Computed values

compound & space group & case & method & remark & result & lab value \\
\hline
Sc$_2$CrF$_8$(110) surface & C2/m & t$_{film}$ = 5.1 Å & r²SCAN+rVV10 & - & computed band gap 1.91 eV & - \\
Nb$_3$Cr$_5$N$_4$ & P4mm & titanium at the chromium position (site 2 of 5), 1/20 substitution & PBEsol+DMFT & - & largest lasting moment of a d shell in the paramagnet 2.543 μB; largest instantaneous moment of a d shell 2.986 μB & - \\
trimanganese dinitride & I4/mmm & - & HSE03 & - & largest spin moment on one atom 3.478 μB & ordered moment 3.4 μB (for Mn, 11 K, neutron powder diffraction) \\
BeCu$_2$SnSe$_4$ & I$\bar{4}$ & lead at the tin position, 1/4 substitution & GGA-PBEsol & - & substitution energy 0.65 eV & - \\
Mg$_2$CuAl(110) surface & P4mm & t$_{film}$ = 8.5 Å & r²SCAN & - & density of states within about 0.2 eV of the Fermi level 0.418 states/eV per atom & - \\
La$_2$Rh$_3$Al & R$\bar{3}$m & neutral lanthanum vacancy, periodic cell with 24 atoms & r²SCAN+SOC & - & density of states within about 0.4 eV of the Fermi level 0.445 states/eV per atom & - \\
RbTiSe2 & C2/c & (001) surface, 11.0 Å film & GGA-PBEsol & - & largest spin moment on one atom 0.789 μB & - \\
MgPtPdAl & F$\bar{4}$3m & - & mBEEF & - & density of states within about 0.2 eV of the Fermi level 0.367 states/eV per atom; mean Fermi velocity 8.973 10⁵ m/s & - \\
BaSr$_3$Ge$_2$As$_4$ & P2$_1$ & - & GGA-PBEsol & - & volume 27.8 Å³/atom & - \\
AcHgO6I & P312 & neutral F interstitial, 27-atom cell & B1WC & - & computed widest gap near the Fermi level 2.521 eV; computed gap between filled and empty levels 0.000 eV & - \\
PtIn$_5$ & I4/mcm & neutral indium vacancy (10-fold site), 24-atom supercell, Pt-rich conditions & GGA-PBEsol & doubtful & defect formation energy 0.15 eV & - \\
TaSiP(100) surface & P4/nmm & t$_{film}$ = 6.8 Å & r²SCAN+SOC & - & computed band gap 0.00 eV & - \\
Pb$_2$CdSn$_3$S$_6$ & P$\bar{1}$ & neutral tin vacancy (5-fold site), 36-atom supercell, elemental reference states & rVV10 & doubtful: it includes the strain energy of another functional's geometry & defect formation energy 1.35 eV & - \\
MgAg$_6$Al & P4/mmm & neutral antisite magnesium on the aluminum sublattice, periodic cell with 32 atoms & HSE06 & - & density of states within about 0.4 eV of the Fermi level 0.244 states/eV per atom & - \\
Cs$_3$RbCd$_2$Sn$_2$Te$_8$ & P222 & - & r²SCAN & - & volume 39.9 Å³/atom & - \\
RhMn$_2$NiSe$_8$ & C2/m & - & PBEsol+DMFT & not the ground state & largest lasting moment of a d shell in the paramagnet 3.114 μB; largest instantaneous moment of a d shell 3.359 μB & - \\
Ag14GaGe & Amm2 & neutral Ag vacancy (site 7 of 7), 32-atom cell, from the pure elements & HSE06 & doubtful: it includes the strain energy of another functional's geometry & defect formation energy 0.72 eV & - \\
Ta$_2$WMoO$_{11}$ & R3m & nanosheet, layer number N = 1 & LDA & - & computed smallest direct gap 2.801 eV & - \\
Zr$_2$Al$_3$ & Fdd2 & - & EAM (force field) & doubtful: it relaxed to a cell whose proportions differ from the given one's by over 8% & volume 20.0 Å³/atom & - \\
AgAlSiTe$_4$ & I$\bar{4}$ & neutral tellurium self-interstitial, periodic cell with 35 atoms & PBEsol0 & - & computed widest gap near the Fermi level 2.096 eV; computed gap between filled and empty levels 2.096 eV & - \\
TaMo$_2$Si$_6$(110) surface & C2/m & t$_{film}$ = 8.5 Å & HSE06 & - & computed band gap 0.00 eV & - \\
CaPt4Ge2 & P42/mnm & (001) surface, 7.9 Å film & HSE06 & - & computed band gap 0.00 eV & - \\
Ga$_2$Al$_2$As$_3$Sb & P3m1 & neutral antisite antimony on the arsenic sublattice (next to 1 Al and 3 Ga), 32-atom supercell, elemental reference states & r²SCAN & - & defect formation energy 0.63 eV & - \\
HfRuNiZn & Pmmm & - & HSE06 & - & density of states within about 0.4 eV of the Fermi level 0.182 states/eV per atom & - \\